Simulation summary

Calculations on FeUI6 [C2/m] with HSE06 hybrid DFT yield a maximum absolute site-projected moment within Fe spheres of 3.67 μB and a maximum absolute site-projected moment within U spheres of 2.04 μB. Calculations on chromium tetrafluoride (CrF4) [P21/c] with HSE06 hybrid DFT yield a maximum absolute site-projected moment within Cr spheres of 1.61 μB. With HSE06 hybrid DFT, we obtain for Cs2TlMnCl6 [Fm-3m] a maximum absolute site-projected moment within Mn spheres of 4.30 μB and a maximum absolute site-projected moment within Tl spheres of 0.13 μB. As measured, LiZn0.5Mn1.5O4 (alloy, spinel) has an ordered moment of 1.98 μB (powder, for Mn, 1.5 K, neutron diffraction). With HSE06 hybrid DFT, we obtain for Li2ZnMn3O8 [P213] a maximum absolute site-projected moment within Mn spheres of 2.59 μB. Calculations on MgCr2(PO4)2 [P-1] with HSE06 hybrid DFT yield a maximum absolute site-projected moment within Cr spheres of 3.12 μB. With HSE06 hybrid DFT, we obtain for CrZrTaO6 [P42nm] a maximum absolute site-projected moment within Cr spheres of 2.48 μB. With HSE06 hybrid DFT, we obtain for W2O2(PO4)(P2O7) [P-1] a maximum absolute site-projected moment within W spheres of 0.33 μB. Calculations on SrPd2F8 [C2/m] with HSE06 hybrid DFT yield a maximum absolute site-projected moment within Pd spheres of 0.61 μB. With HSE06 hybrid DFT, we obtain for silver(II) sulfate (AgSO4) [Pnma] a maximum absolute site-projected moment within Ag spheres of 0.56 μB. With HSE06 hybrid DFT, we obtain for AcRhAsN [P4/nmm] a maximum absolute site-projected moment within Rh spheres of 0.20 μB. Calculations on BaMoO3 [C2221] with HSE06 hybrid DFT yield a maximum absolute site-projected moment within Mo spheres of 0.87 μB. Calculations on Sr4MnRe2O12 [R-3m] with HSE06 hybrid DFT yield a maximum absolute site-projected moment within Mn spheres of 4.10 μB. With HSE06 hybrid DFT, we obtain for KTi(SO4)2·H2O [P21/m] a maximum absolute site-projected moment within Ti spheres of 0.72 μB. Calculations on NaCaMgFeSi4O12 [C2] with HSE06 hybrid DFT yield a maximum absolute site-projected moment within Fe spheres of 4.06 μB. With HSE06 hybrid DFT, we obtain for AcH2F6 [C2/m] a maximum absolute site-projected moment within F spheres of 0.49 μB. With HSE06 hybrid DFT, we obtain for RbNiScF6 [Imma] a maximum absolute site-projected moment within Ni spheres of 1.75 μB. With HSE06 hybrid DFT, we obtain for CaFe2(SeO3)4 [P1] a maximum absolute site-projected moment within Fe spheres of 4.04 μB. With HSE06 hybrid DFT, we obtain for V2O3F3 [P1] a maximum absolute site-projected moment within V spheres of 0.71 μB and a maximum absolute site-projected moment within O spheres of 0.11 μB. With HSE06 hybrid DFT, we obtain for BaCuIrO5 [P-1] a maximum absolute site-projected moment within Ir spheres of 1.10 μB, a maximum absolute site-projected moment within Cu spheres of 0.64 μB and a maximum absolute site-projected moment within O spheres of 0.22 μB. With HSE06 hybrid DFT, we obtain for PbFe2O(BO3)2 [R32] a maximum absolute site-projected moment within Fe spheres of 3.72 μB. With HSE06 hybrid DFT, we obtain for Na2AgZrF8 [Cmmm] a maximum absolute site-projected moment within Ag spheres of 0.58 μB and a maximum absolute site-projected moment within F spheres of 0.12 μB. Calculations on YAg2F6 [Immm] with HSE06 hybrid DFT yield a maximum absolute site-projected moment within Ag spheres of 0.35 μB. With HSE06 hybrid DFT, we obtain for FrRa2Cr2F11 [I4/mmm] a maximum absolute site-projected moment within Cr spheres of 2.42 μB. With HSE06 hybrid DFT, we obtain for NiRhP6 [C2/m] a maximum absolute site-projected moment within Ni spheres of 0.75 μB. Calculations on Na2Sc2MoO6 [C2/m] with HSE06 hybrid DFT yield a maximum absolute site-projected moment within Mo spheres of 1.10 μB. With HSE06 hybrid DFT, we obtain for BaCrF7 [P21/c] a maximum absolute site-projected moment within Cr spheres of 1.30 μB and a maximum absolute site-projected moment within F spheres of 0.49 μB. With HSE06 hybrid DFT, we obtain for CaCu3Ni4O12 [Im-3] a maximum absolute site-projected moment within Ni spheres of 1.01 μB and a maximum absolute site-projected moment within O spheres of 0.11 μB. Calculations on RbLuFeO3 [Cmcm] with HSE06 hybrid DFT yield a maximum absolute site-projected moment within Fe spheres of 3.21 μB. Calculations on Mg5Ni3O8 [R-3m] with HSE06 hybrid DFT yield a maximum absolute site-projected moment within Ni spheres of 1.71 μB and a maximum absolute site-projected moment within O spheres of 0.13 μB. When Cu2O(SO4) (C2/m) is measured, the ordered moment is 0.86 μB (monoclinic dolerophanite, for Cu, 1.5 K, neutron powder diffraction). With HSE06 hybrid DFT, we obtain for copper oxysulfate (Cu2O(SO4)) [C2/m] a maximum absolute site-projected moment within Cu spheres of 0.75 μB and a maximum absolute site-projected moment within O spheres of 0.15 μB. With HSE06 hybrid DFT, we obtain for Cs2NiPuO6 [C2/m] a maximum absolute site-projected moment within Pu spheres of 1.40 μB, a maximum absolute site-projected moment within Ni spheres of 0.96 μB and a maximum absolute site-projected moment within O spheres of 0.15 μB. Calculations on MgMn2(PO4)2F2 [P1] with HSE06 hybrid DFT yield a maximum absolute site-projected moment within Mn spheres of 3.31 μB.